We ran DFT-LDA on orthorhombic Ta₃WS₈ (Imm2) (+1.2% equibiaxial strain in (010)) and found that its E_strain is 4.615 meV/atom and its avg. in-plane stress (+ = tension) is 3.357 GPa. When trigonal WHf₂SiO₈ (P3m1) (at p = 4 GPa) is calculated with DFT (PBEsol), the unit-cell edge length a is 5.784 Å, the cell length c is 10.13 Å, the calculated density is 3.941 g/cc, the average nearest-neighbor distance ⟨d_NN⟩ is 1.758 Å, the smallest first-neighbour distance of tungsten is 1.836 Å and the longest W–X distance (X = first-shell neighbor) is 1.854 Å. When rhombohedral ordered InGa₀.₅Al₀.₅O₃ (R3) (ε = +2.4% along [1-100], all other strain components zero) is calculated with DFT (PBE), the E_strain is 5.655 meV/atom and the uniaxial stress (tension positive) is 7.086 GPa. When cubic Pd₂LiBi (Fm-3m) is calculated with DFT (PBEsol), the unit-cell edge length a is 6.446 Å, the calculated density is 10.63 g/cc and the average nearest-neighbor distance ⟨d_NN⟩ is 2.791 Å. We ran DFT (PBEsol) on tetragonal ordered HgSe₀.₅Te₀.₅ (P-4m2) and found that its cell volume per atom is 32.5 Å³/atom. We ran SevenNet-l3i5 (machine-learned potential) on NbP (P-6m2) and found that its elastic-constant Debye temperature T_D is 578.0 K. We ran PBE+D3(BJ) on orthorhombic ordered Ga₀.₅Al₀.₅N (Pmn2₁) and found that its ΔH_f is -1.03 eV atom⁻¹. We ran DFT (PBEsol) on KScHf2O6 (Amm2) and found that its ΔH_f is -3.13 eV atom⁻¹. When L10 AuCu (P4/mmm) is calculated with DFT (PBEsol), the unit-cell edge length a is 2.800 Å, the cell length c is 3.681 Å, the calculated density is 14.98 g/cc, the average nearest-neighbor distance ⟨d_NN⟩ is 2.704 Å, the smallest first-neighbour distance of gold is 2.704 Å and the longest Au–X distance (X = first-shell neighbor) is 2.800 Å. In the lab, AuCu (P4/mmm) shows a = 2.8, c = 3.67 Å (X-ray diffraction). In the lab, AuCu (tetra-auricupride, P4/mmm) shows a density of 15.03 g/cm³. We ran DFT (PBEsol) on orthorhombic PdAuSn₈ (C222) (+0.8% [010] uniaxial strain) and found that its unit-cell edge length a is 6.445 Å, its length of lattice vector b is 11.60 Å, its cell length c is 6.483 Å, its calculated density is 8.585 g/cc, its average nearest-neighbor distance ⟨d_NN⟩ is 2.795 Å and its smallest first-neighbour distance of gold is 2.854 Å. We ran SevenNet-0 (machine-learned potential) on Ti2Pt2GeSi (Pmn21) and found that its ΔH_f is -0.93 eV atom⁻¹. We ran PET-OMAD-S+D3(BJ) (machine-learned potential) on orthorhombic Si₂N₂O (Cmc2₁) and found that its cell volume per atom is 11.8 Å³/atom. As measured, it has a volume of 11.82 Å³/atom (diffraction). We ran TPSS on δ-WN (P-6m2) (+3.6% [11-20]/[0001] shear strain) and found that its DOS near E_F (about ±0.2 eV) is 0.508 states/eV per atom and its mean Fermi velocity ⟨v_F⟩ is 7.005 10⁵ m/s. When hexagonal Ti₆InSb (P-6m2) (at p = 7.5 GPa) is calculated with r2SCAN meta-GGA, the unit-cell edge length a is 5.771 Å, the cell length c is 4.678 Å, the calculated density is 6.447 g/cc, the average nearest-neighbor distance ⟨d_NN⟩ is 2.857 Å and the ⟨d_NN⟩ (In site, 12-fold coordination) is 2.886 Å. We ran DFT (PBE) on argutite (GeO₂) (+1.5% [110] uniaxial strain) and found that its unit-cell edge length a is 4.526 Å, its cell length c is 2.893 Å, its calculated density is 5.863 g/cc, its average nearest-neighbor distance ⟨d_NN⟩ is 1.899 Å, its smallest first-neighbour distance of germanium is 1.894 Å and its longest Ge–X distance (X = first-shell neighbor) is 1.983 Å. Experimentally, unstrained GeO2 (C4 (rutile) type, P42/mnm) has a = 4.4, c = 2.87 Å. Experimentally, unstrained GeO2 (tetragonal, P42/mnm) has a density of 6.28 g/cm³ (single crystal). When monoclinic TaNb₂P₃ (Cm) (+4.5% [001]/[010] shear strain) is calculated with PET-OMat-S (machine-learned potential), the E_strain is 18.26 meV/atom and the shear stress τ is 7.971 GPa. When monoclinic FeNi₃B₃ (Cc) (-0.8% equibiaxial strain in (001)) is calculated with DFT (PBE), the DOS near E_F (about ±0.4 eV) is 0.573 states/eV per atom, the degree of spin polarisation around E_F is -18.54 %, the largest atomic spin magnetic moment is 1.206 Bohr magnetons, the E_strain is 1.559 meV/atom and the avg. in-plane stress (+ = tension) is -3.629 GPa. We ran DFT (PBE) on orthorhombic Ba₂Sr₂MoRuO₈ (Amm2) ((001) biaxial strain, ε_∥ = +2%, ε_⊥ = 0) (remark: doubtful: the gap is so narrow that the bands may be inverted) and found that its m_e* is 0.71 m_e. When rock-salt ZnO (Fm-3m) is calculated with r2SCAN meta-GGA, the calculated minimum direct band gap is 2.933 eV. In the lab, ZnO (wurtzite, P63mc) shows a band gap of 3.2 eV. When hexagonal AlN (P-6m2) is calculated with r2SCAN+rVV10, the calculated minimum direct band gap is 2.431 eV. When AlN (F-43m) is measured, the smallest direct gap is 5.93 eV (film, spectroscopic ellipsometry). When delafossite AgTaN₂ is calculated with DFT (PBE) (remark: doubtful), the static dielectric constant is 148.7. We ran AM05 on monoclinic ordered Sn₀.₂₅Ge₀.₇₅Se₀.₂₅Te₀.₇₅ (Cm) ((001) biaxial strain, ε_∥ = +2%, ε_⊥ = 0) (remark: doubtful) and found that its m_e* is 0.22 m_e. We ran PBE+D3(BJ) on rhombohedral ordered AlSe₀.₅S₀.₅ (R3m) and found that its lowest zone-centre optic mode frequency (negative when imaginary) is 73.41 cm⁻¹. When Sn2SeTe (P4/mmm) is calculated with rSCAN (remark: doubtful: it includes the strain energy of another functional's geometry), the ΔH_f is -0.29 eV atom⁻¹.